Computed values

When the (110) surface of Mg5ZnO6 (P-4m2) (4.0 Å film) is calculated with HLE16, the ionization potential is 5.84 eV.
We ran PBEsol+DMFT on Al substituting for Si (next to 2 Nb, 9 Si and 3 W) in Nb2WSi6 (C222) (16.7% Al) and found that its largest lasting moment of a d shell in the paramagnet is 0.076 μB and its largest instantaneous moment of a d shell is 1.716 μB.
Measurements on V2O5 (Pmmn) find an optical gap of 2.31 eV (powder, diffuse reflectance). When alpha-V2O5 (Pmmn, No. 59) is calculated with GW (G0W0 from HSE06), the theoretical widest gap near the Fermi level is 3.946 eV and the theoretical gap between filled and empty levels is 3.946 eV.
We ran r2SCANh on a neutral P interstitial in In3AlPSb3 (Pmm2, No. 25) (32-atom cell) and found that its theoretical widest gap near the Fermi level is 0.640 eV, its theoretical gap between filled and empty levels is 0.640 eV, its net spin moment of the cell is 1 μB and its largest spin moment on one atom is 0.229 μB.
When TaNbSnTe6 (Cm, No. 8) is calculated with r2SCAN+rVV10, the formation energy is -0.37 eV per atom.
We ran LDA on a substitutional P impurity at the N site (site 3 of 5) in InGa5N5Sb (P3m1, No. 156) (1 in 15) and found that its density of states within about 0.4 eV of the Fermi level is 0.128 states/eV per atom.
When a substitutional P impurity at the C site (site 2 of 2) in TiNbC (R3m, No. 160) (1 in 8) is calculated with HSE, the density of states within about 0.4 eV of the Fermi level is 0.459 states/eV per atom.
When a neutral Zn-on-Ir antisite in Ir2AuZn3 (Cmmm, No. 65) (24-atom cell, from the pure elements) is calculated with PET-MAD-S 1.6 (machine-learned potential), the formation energy is 0.13 eV.
When Rb2Si2Se5 (C2/c) is calculated with GGA-PBEsol, the formation energy is -0.82 eV per atom.
When RhCoCuAl3 (Amm2, No. 38) is calculated with GGA-PBEsol, the formation energy is -0.62 eV per atom.
When a (100)-oriented surface of Sc4FeCo3 (I4/mmm, No. 139) (4.3 Å film) is calculated with r2SCAN+rVV10 (remark: doubtful: it includes the strain energy of another functional's geometry), the surface energy is 1.67 J/m².
We ran r2SCAN+SOC on a neutral Se-on-Sn antisite (next to 2 S, 2 Se and 2 Te) in Sn2SSeTe2 (C2/m) (36-atom cell, from the pure elements) (remark: doubtful: it includes the strain energy of another functional's geometry) and found that its formation energy is 1.88 eV.
We ran MACE-MPA-0 (machine-learned potential) on Co4PtNi2 (R3m) (remark: without LO-TO splitting) and found that its highest zone-center phonon frequency is 252 cm⁻¹.
We ran PBEsol+DMFT on a neutral Co vacancy (5-fold site) in Y2Co3ZnGe4 (P-4m2, No. 115) (30-atom cell) and found that its largest lasting moment of a d shell in the paramagnet is 0.601 μB and its largest instantaneous moment of a d shell is 1.503 μB.
When a neutral Ga vacancy (site 1 of 3) in La4Ga3Sn (Pmm2, No. 25) (32-atom cell) is calculated with r²SCAN, the largest shift of a host atom is 0.088 Å.
When Au substituting for Ni in Ba6NiCu (P-31c) (1 in 4) is calculated with r²SCAN, the substitution energy is -1.91 eV.